Computed values

r²SCAN+D3(BJ) run on Sb2SeTe2 [R3m], freestanding sheet, 2 monolayers (remark: doubtful) finished: electron affinity = 4.1 eV
GGA-PBE run on post-perovskite calcium iridate, neutral O monovacancy (VO) (4-fold site), 30-atom simulation cell finished: largest shift of a host atom = 0.136 Å
PET-OMat-S (machine-learned potential) run on CeIr2Si2 [I4/mmm] finished: volume = 17 Å³/atom [measured: volume 17.00 Å³/atom (diffraction)]
SevenNet-l3i5 (machine-learned potential) run on NbTi3O8 [Cmmm] finished: bulk modulus = 207 GPa
HSE06@PBE run on Ga2TeSe [P63mc], sheet, 1 layer finished: computed band gap = 2.0 eV [measured: GaTe0.5Se0.5 (alloy, monoclinic, C2/m): band gap 1.8 eV (nanostructure, photoluminescence)]
PBE+D3(BJ) run on Hf3S2Se2Te2 [C2/m] finished: density of states within about 0.2 eV of the Fermi level = 0.150 states/eV per atom
rev-vdW-DF2 run on TiPtS2Se2 [P-3m1] finished: lattice constant a = 3.552 Å, lattice constant c = 10.99 Å
revPBE run on TaWTe4 [P-6m2] (remark: doubtful: the average over energy may be far from the value at the Fermi level itself, and can even change the other way) finished: density of states within about 0.4 eV of the Fermi level = 0.436 states/eV per atom
r²SCAN run on Si2As3PO14 [P1] (remark: doubtful: it includes the strain energy of another functional's geometry) finished: formation energy = -1.8 eV/atom
MS2 run on MnCo2 [P-3m1], (0001) facet, 6.0 Å thick film (remark: doubtful) finished: density of states at the Fermi level = 1.220 states/eV per atom
DFT-LDA run on B2O3 [R-3c] finished: electron effective mass = 0.65 m_e
r²SCAN run on Fe4B3 [C2/c], (001) facet, 11.2 Å thick film finished: density of states within about 0.2 eV of the Fermi level = 0.465 states/eV per atom, spin polarisation near the Fermi level = -15.14 %, largest spin moment on one atom = 2.764 μB
GGA-PBE run on ordered Hg0.5Zn0.5Se [P3m1], (11-20) facet, 8.3 Å thick film (remark: doubtful: it includes the strain energy of another functional's geometry) finished: surface energy = 0.2 J/m2
GGA-PBEsol run on MgLu2Ga [Fm-3m], (110) facet, 10.0 Å thick film finished: density of states within about 0.2 eV of the Fermi level = 0.627 states/eV per atom
GGA-PBEsol run on Ga2AlNP2 [Imm2] finished: computed widest gap near the Fermi level = 0.358 eV, computed gap between filled and empty levels = 0.358 eV
GGA-PBE run on HfZrGe2O8 [I-4], F substituting for O (site 1 of 2), 1 in 16 finished: net spin moment of the cell = 1 μB, largest spin moment on one atom = 0.747 μB
r²SCAN run on RuCuAl4 [R-3m] finished: volume = 16 Å³/atom
EAM (force field) run on Pt2Ni2Pd [Cm] finished: volume = 13 Å³/atom
GGA-PBE run on InAlS3 [R3c], Sn substituting for In, 1 in 6 (remark: doubtful) finished: net spin moment of the cell = 0.250 μB, largest spin moment on one atom = 0.061 μB
GGA-PBEsol run on ZrVF6 [I4/mmm], Zr-site Ta (Ta_{Zr}), site fraction 1/4 finished: net spin moment of the cell = 1 μB, largest spin moment on one atom = 2.058 μB
GGA-PBE run on Ga3NPAs [P3m1], (11-20) facet, 3.7 Å thick film finished: ionization potential = 5.6 eV
GGA-PBEsol run on GeSi4C [P3m1], neutral F interstitial (F_{i}), 24-atom supercell, elemental reference states finished: formation energy = -2.6 eV
LDA+SOC run on Au5CuSn6 [R-3] finished: density of states within about 0.4 eV of the Fermi level = 0.356 states/eV per atom
GGA-PBEsol run on orthorhombic Ag3Sn, (100) facet, 7.2 Å thick film finished: mean distance to the nearest neighbour = 2.911 Å, distance between the film's outermost nuclei = 5.010 Å, shortest distance between two atoms = 2.858 Å